Simulation summary

crystal, space group, system, method, remark, result, observed
MnFeAs, P-62m, -, PBE, doubtful, average DOS within approximately ±0.2 eV of the Fermi level 0.447 states/eV per atom; spin polarization P close to the Fermi level -19.90 %, -
IrTi2TaO8, No. 47, -, r2SCAN, -, volume 11 A^3/atom, -
monoclinic ZrO2, -, under uniaxial strain of -2% in the [001] direction, LDA, doubtful, effective mass of electrons 1.46 m_0, -
fcc Pd, -, -, PBE, -, average DOS within approximately ±0.2 eV of the Fermi level 2.243 states/eV per atom; average vF 2.780 10⁵ m/s; Hill shear modulus 48.43 GPa; Young's modulus (Voigt–Reuss–Hill average) 132.7 GPa; C11 206.1 GPa; C12 153.1 GPa, "shear modulus = 43 GPa (polycrystal), Young's modulus = 117 GPa (cold worked), C11 = 227.1 GPa (single crystal, 300 K), C12 = 176 GPa (cubic, single crystal)"
NaBiSn2O6, P4mm, -, PBE, -, volume 15 A^3/atom, -
TiLi4CO6, No. 5, "-3% (001) biaxial strain, out-of-plane dimension fixed", HSE06, -, theoretical Eg 6.2 eV, -
Na2Si2Se5, No. 63, -0.75% (100) biaxial strain, PET-OMat-S+D3(BJ) (machine-learned potential), -, volume 26 A^3/atom, -
PbBaO3, No. 74, under uniaxial strain of -0.5% in the [100] direction, PBE, -, volume 16 A^3/atom, unstrained PbBaO3 (Imma): volume = 15.44 Å³/atom (diffraction)
PdKCsF6, No. 216, -, PBEsol, -, volume 18 A^3/atom, -
ZrHfN2, No. 123, -, LDA, -, formation enthalpy -2.2 eV/atom, -
LaTaO4, Cmmm, -, WC, -, theoretical Eg 2.2 eV, -
rutile MnF2, No. 136, "+3.6% (001) biaxial strain, out-of-plane dimension fixed", PW91, not the ground state, magnetic moment 1.7 μB per atom, -
Cd8Se3Te5, No. 6, "under uniaxial strain of -3.6% in the [010] direction, other dimensions fixed", bond-order (force field), -, ΔE vs. the undeformed cell 8.153 meV/atom; axial stress under uniaxial loading (tensile positive) -2.355 GPa, -
Nb5P6, No. 193, -0.75% (0001) biaxial strain, PET-MAD-S 1.6 (machine-learned potential), -, "ΔE vs. the undeformed cell 1.154 meV/atom; average in-plane normal stress (+ tensile, − compressive) -1.466 GPa", -
VLiO2, No. 166, under uniaxial strain of -1% in the [0001] direction, PBEsol, -, average DOS within approximately ±0.2 eV of the Fermi level 0.524 states/eV per atom; average vF 2.864 10⁵ m/s; ΔE vs. the undeformed cell 0.699 meV/atom; axial stress under uniaxial loading (tensile positive) -2.457 GPa, -
Ga2La, No. 74, -, r2SCAN, -, volume 23 A^3/atom, "Ga2La (P6/mmm): volume = 23.72 Å³/atom (293 K, diffraction)"
SnHfSr2S6, No. 164, -, PBEsol, -, volume 24 A^3/atom, -
BaTiO3, Amm2, -, PET-MAD-S 1.6 (machine-learned potential), -, total energy with respect to the P4mm structure -3.00 meV/atom, -
Ni3PtCo3Fe, No. 99, "under uniaxial strain of +2% in the [001] direction, other dimensions fixed", BLYP, -, magnetic moment 1.3 μB per atom, -
Ti3HfO8, No. 12, -, HSE03, -, theoretical minimum direct energy gap 3.182 eV, -
AlAs, No. 216, at the lattice parameters of AlP, GW (G₀W₀@PBE), -, theoretical minimum direct energy gap 3.539 eV, "unstrained AlAs (zincblende, F-43m): smallest direct gap = 3.03 eV (300 K, excitonic gap, photoluminescence)"
Al2GaInN4, No. 25, -, PBEsol, -, static εr 10, -
Al4As3Sb, No. 8, +4.5% (010) biaxial strain, PBEsol, -, maximum first-shell bond length around arsenic 2.593 Å; lattice strain perpendicular to the (010) planes -2.306 %, -
Ti2LaLiO6, No. 121, P = 3 GPa, RPBE, -, theoretical Eg 2.1 eV, -